Simulation summary

When Zr₂Te (Cmcm) is calculated with r2SCAN, the density of states N(E) averaged over approximately EF ± 0.2 eV is 0.578 states/eV per atom.
When EuZn (Pnma) (on the lattice of EuAg) is calculated with HSE12s, the calculated bandgap is 0.00 eV.
When VS₂ (vanadium disulfide) (P6₃/mmc) (on the lattice of NbS2) is calculated with HSE06+D3(BJ), the highest spin magnetic moment among all atomic sites is 1.255 μ_B.
We ran rVV10 on FeI3 (P-31m) (remark: doubtful) and found that its single-crystal elastic constant C11 is 26.55 GPa, its single-crystal elastic constant C12 is 21.92 GPa, its single-crystal elastic constant C13 is 1.90 GPa, its single-crystal elastic constant C33 is 22.43 GPa and its single-crystal elastic constant C44 is 0.52 GPa.
When trirutile-type magnesium tantalate (+3% uniaxial strain along [110], other dimensions held) is calculated with DD-RSH-CAM, the calculated bandgap is 5.35 eV. Experiment gives unstrained MgTa2O6 (P42/mnm) a band gap of 4.28 eV (absorption edge in optical transmission).
We ran LDA on FeSnAl (I4mm) (on the lattice of FeGaAl) and found that its magnetization M is 0.16 μ_B/atom.
We ran PET-OMat-S (machine-learned potential) on ScHfMn₄ (P4/mmm) (remark: without LO-TO splitting) and found that its top zone-centre optical mode is 275 cm-1.
When CsBS₂ (Immm) is calculated with PET-OMat-S (machine-learned potential), the E_f is -0.88 eV per atom.
We ran evGW0@r²SCAN on SO₂ (sulfur dioxide) (Aea2) (+2% uniaxial strain along [010]) and found that its calculated bandgap is 7.58 eV.
We ran HSEsol on C₈H₇BrO₂Ru (P1̄) and found that its calculated minimum direct band gap is 3.717 eV.
We ran HSE06 on Ta₂Ir₅RuGe₄ (I4/mmm) (+1.6% biaxial strain in the (001) plane) and found that its calculated bandgap is 0.00 eV.
We ran r2SCAN on Ir₇In (Fm3̄m) (remark: doubtful) and found that its density of states N(E) averaged over approximately EF ± 0.2 eV is 0.695 states/eV per atom.
We ran r²SCAN+D3(BJ) on CTe₂ (carbon ditelluride) (Cmce) and found that its calculated bandgap is 0.66 eV.
We ran rSCAN on LaBiO₃ (P3̄m1) (on the lattice of YBiO3) and found that its hole conductivity effective mass (directional harmonic mean) is 2.514 m_0.
We ran r2SCAN on CoNi₂Ge₄ (C2/m) and found that its volume per atom is 14.0 Å^3/atom.
We ran PBEsol on HfNb₂Si₂C₅ (R3m) (-1.5% biaxial strain in the (0001) plane) and found that its density of states N(E) averaged over approximately EF ± 0.2 eV is 0.384 states/eV per atom, its E_strain is 6.825 meV/atom and its average in-plane stress (tensile positive) is -5.688 GPa.
We ran r2SCAN on ordered Hg₀.₅Zn₀.₅SiO₃ (P3m1) and found that its E_f is -1.56 eV per atom.
We ran MS2 on SiC (I-4) and found that its hole conductivity effective mass (directional harmonic mean) is 0.607 m_0. As measured, SiC (α, P63mc) has a hole mass of 1 m_e (weighted average).
We ran SevenNet-l3i5 (machine-learned potential) on MnV₅Cr₂ (I4/mmm) and found that its lowest Γ-point phonon frequency excluding acoustic modes (imaginary reported as negative) is 147.3 cm-1.
When Ni₄Cd₃Al (I4/mmm) is calculated with PBEsol (remark: doubtful), the B0 is 144 GPa.
We ran DD-r²SCANH on Fr₃KBr₄ (Cmmm) (+3% uniaxial strain along [010], other dimensions held) and found that its calculated minimum direct band gap is 6.711 eV.
We ran SevenNet-0 (machine-learned potential) on La₄SiSbSe₂ (Imma) and found that its E_f is -1.48 eV per atom.
We ran vdW-DF-cx on TiFe₄Ir (F4̄3m) (+2.4% uniaxial strain along [001]) and found that its magnetization M is 1.13 μ_B/atom.
When F (fluorine) (R3̄m) (at 8 GPa) is calculated with LDA, the volume per atom is 9.3 Å^3/atom.